{"formula": "AlCdCuS3", "sg": "Cm, No. 8", "xc": "HISS", "calculated smallest direct gap [eV]": 2.499}
{"formula": "KNaPdSe2", "sg": "Cmc21, No. 36", "xc": "HSE06 hybrid DFT", "calculated smallest direct gap [eV]": 2.345, "hole mass (harmonic mean over directions) [m_e]": 1.137}
{"formula": "S3SnZr", "sg": "Pnma, No. 62", "experiment": "band gap = 1.21 eV (powder, optical measurement)", "xc": "HSE06 hybrid DFT", "calculated smallest direct gap [eV]": 1.721}
{"formula": "anatase (O2Ti)", "case": "(101) surface, 10.5-Å-thick slab", "experiment": "bulk O2Ti (anatase, I41/amd): smallest direct gap = 3.5 eV", "xc": "HSE06 hybrid DFT", "calculated smallest direct gap [eV]": 4.648}
{"formula": "Pb4SSe2Te", "sg": "R3m, No. 160", "xc": "HSE06 hybrid DFT", "calculated smallest direct gap [eV]": 0.912}
{"formula": "HfO8W2", "sg": "P-3m1, No. 164", "case": "two-dimensional crystal, 1 monolayer", "xc": "HSE06+D3", "calculated smallest direct gap [eV]": 5.477}
{"formula": "cotunnite Cl2Pb", "sg": "Pnma, No. 62", "case": "(001) surface, 5.0-Å-thick slab", "experiment": "bulk Cl2Pb (orthorhombic, Pnma): band gap = 4.86 eV (5 K, from n=1 and n=2 excitons, assumed hydrogenic, exciton series)", "xc": "r2SCAN meta-GGA", "calculated smallest direct gap [eV]": 3.089}
{"formula": "GeSi2", "sg": "Pmna, No. 53", "xc": "sX-LDA", "calculated smallest direct gap [eV]": 0.646}
{"formula": "Ag2Ba2Se5Th", "sg": "C2/m, No. 12", "case": "(100) surface, 19.0-Å-thick slab", "xc": "DFT (PBEsol)", "calculated smallest direct gap [eV]": 0.968}
{"formula": "AsIn3P2", "sg": "C2, No. 5", "xc": "GW (G0W0 from r2SCAN)", "calculated smallest direct gap [eV]": 0.980}
{"formula": "Cd4ZnSeTe4", "sg": "R3m", "case": "(11-20) surface, 4.5 Å film", "xc": "DFT-LDA", "calculated smallest direct gap [eV]": 2.146}
{"formula": "Hf2N2Se", "sg": "Immm, No. 71", "case": "(100) surface, 12.4-Å-thick slab", "xc": "HISS", "calculated smallest direct gap [eV]": 1.559}